Formula & Space group & System & expt. & Functional & Remark & Result \\
\hline
ScBiSe2Te & - & sheet, two layers, turned 180°, Te over a deeper Se & - & PBE+D3(BJ) & - & cell parameter a 4.039 Å; ⟨dNN⟩ 2.830 Å; thickness d from the bottommost to the topmost atom 16.68 Å; vertical separation of the two layer centers 9.822 Å \\
MoWO6 & P21/m & 2 + 2 superlattice & - & PBEsol & - & ΔEf -2.11 eV per atom \\
ordered Cs0.25K0.25Na0.5Au & Pmmm, #47 & SL with (m, n) = (2, 2) & - & PBE & doubtful: the k-mesh, or the interpolation on it, may be too coarse & density of states within about 0.4 eV of the Fermi energy 0.128 states/eV per atom \\
Pb2Si2CGe3 & Pmm2, #25 & - & - & SCAN & - & ΔEf 0.36 eV per atom \\
Pt2SeSTe2 & P3m1 & 1 + 1 superlattice & - & LDA & - & density of states within about 0.4 eV of the Fermi energy 0.309 states/eV per atom \\
LiKTe & P4/nmm, #129 & - & volume 30.12 Å³/atom (diffraction) & MACE-MPA-0+D3(BJ) (machine-learned potential) & - & atomic volume 27.9 Å3/atom \\
Al2AsP & P4/mmm & 1 + 1 superlattice & - & SCAN & - & density of states within about 0.4 eV of the Fermi energy 0.306 states/eV per atom \\
FeCoNi & I4mm & - & - & MACE-MPA-0 (machine-learned potential) & - & atomic volume 11.3 Å3/atom \\
ordered Hf0.5Zr0.5Cl4 & P2, #3 & SL with (m, n) = (1, 1) & - & r2SCAN+D3(BJ) & - & ΔEf -2.15 eV per atom \\
Ni2Pd2Pt2CoMn & Pmmm, #47 & SL with (m, n) = (2, 2) & - & PET-OMat-S (machine-learned potential) & - & atomic volume 13.6 Å3/atom \\
ordered W0.5Mo0.5SeS & P3m1, #156 & SL with (m, n) = (4, 4) & - & GFN1-xTB (tight binding) & doubtful: it relaxed to a cell whose proportions differ from the given one's by over 8% & atomic volume 18.2 Å3/atom \\
LuTlPI & - & sheet, two layers, turned 180°, Tl over Lu & - & HSE06 & doubtful: the run may have ended in a false, metastable or unconverged electronic or spin state & calculated Eg (direct) 2.379 eV \\
zinc-blende GaN & F-43m & - & density 6.095 g/cm³ (zincblende), a = 4.52 Å (β) & r²SCAN & - & density 6.112 g/cc; ⟨dNN⟩ 1.948 Å; cell parameter a 4.498 Å; average distance d_avg from Ga to the 4 nearest atoms 1.948 Å \\
ordered HgSe0.5S0.5 & P3m1, #156 & - & - & MACE-MPA-0 (machine-learned potential) & - & ΔEf -0.17 eV per atom \\
WFe & P4/mmm, #123 & SL with (m, n) = (3, 3) & - & PBEsol & - & ΔEf 0.10 eV per atom \\
ordered PbSnSTe0.5Se0.5 & Pm, #6 & SL with (m, n) = (2, 2) & - & PBE & - & ΔEf -0.43 eV per atom \\
ordered Hf0.25Ti0.25Zr0.5N & P-6m2, #187 & SL with (m, n) = (3, 3) & - & PBE & - & atomic volume 11.4 Å3/atom \\
Cu4CoNiSn2 & C2/m & 2 + 2 superlattice & - & PBE & doubtful & max. atomic spin moment ms 0.246 μB \\
MoTe2 (molybdenum ditelluride) & - & 2D slab, two monolayers stacked with a 180° twist, tellurium over hollow sites & - & PBE & - & ionization potential (IP) 4.88 eV \\
AlGaB4N6 & Pm & 2 + 2 superlattice & - & PBEsol & - & calculated bandgap energy 2.56 eV \\
H2Cd2O2BrCl & P3m1, #156 & SL with (m, n) = (1, 1) & - & SevenNet-l3i5 (machine-learned potential) & - & atomic volume 16.6 Å3/atom \\
ordered Zr2CSe0.5S0.5 & P-3m1, #164 & SL with (m, n) = (2, 2) & - & MACE-MPA-0 (machine-learned potential) & - & isotropic shear modulus μ (Hill approximation) 98.72 GPa; isotropic Young's modulus in the Voigt–Reuss–Hill (VRH) scheme 245.8 GPa; Poisson's ratio from the Hill-averaged bulk and shear moduli 0.245; longitudinal sound velocity vl (polycrystalline) 6.724 km/s; polycrystalline shear wave velocity 3.909 km/s; Debye temperature ΘD from the average sound velocity 511.8 K \\
Mo4S4Se3Te & Pm & - & - & r2SCAN+D3(BJ) & - & atomic volume 19.7 Å3/atom \\
α-cesium tin iodide & - & - & - & PBE & - & ΔEf -1.06 eV per atom \\